Simulation summary

We ran PBEsol on A15 Ta3Au (space group Pm-3n) (-0.5% uniaxial strain along [001]) and found that its volume per atom is 17.3 Å³ per atom. As measured, unstrained Ta3Au (Pm-3n) has a volume of 17.78 Å³/atom (diffraction).

When paraelectric barium monoaluminate (uniaxial [1-100] strain of -1.5%) is calculated with B3LYP+SOC, the volume per atom is 15.2 Å³ per atom. Experimentally, unstrained BaAl2O4 (P6322) has a volume of 14.82 Å³/atom (diffraction).

When Ti2PdAu (space group Fm-3m) is calculated with PBEsol, the volume per atom is 16.0 Å³ per atom.

When La4N2Te3 (space group C2/c) is calculated with HSE06, the volume per atom is 28.9 Å³ per atom.

We ran r2SCAN+rVV10 on PdSnS4 (space group C2/m) and found that its volume per atom is 20.6 Å³ per atom.

We ran PBEsol on RbTaN2 (space group R-3m) and found that its volume per atom is 14.2 Å³ per atom.

When Nb2GaSb3 (space group P-4m2) is calculated with r2SCAN, the volume per atom is 20.4 Å³ per atom.

We ran r2SCAN+D3(BJ) on Ca2LaLu (space group P4mm) and found that its volume per atom is 37.0 Å³ per atom.

We ran PBEsol on chalcopyrite CuGaSe2 (space group I-42d) (+0.8% uniaxial strain along [100]) and found that its volume per atom is 21.5 Å³ per atom. In experiments on unstrained CuGaSe2 (I-42d), the volume is 21.76 Å³/atom (293 K, diffraction).

We ran r2SCAN on Ta2Nb2Ru (space group I4/mmm) and found that its volume per atom is 17.0 Å³ per atom.

When Y2InS (space group R-3m) is calculated with r2SCAN, the volume per atom is 25.0 Å³ per atom.

We ran PBEsol on GeGa2O4 (space group Ama2) and found that its volume per atom is 14.6 Å³ per atom.

When AgYS2 (space group I41/amd) is calculated with PBEsol, the volume per atom is 20.9 Å³ per atom.

We ran r2SCAN+D3(BJ) on OsHBr6 (space group C2/m) (at 2 GPa) and found that its volume per atom is 24.2 Å³ per atom.

When La4Ga2Si3Ge3 (space group C2) is calculated with vdW-DF2, the volume per atom is 25.5 Å³ per atom.

We ran r2SCAN+rVV10 on Hf2CuNi (space group Amm2) and found that its volume per atom is 16.3 Å³ per atom.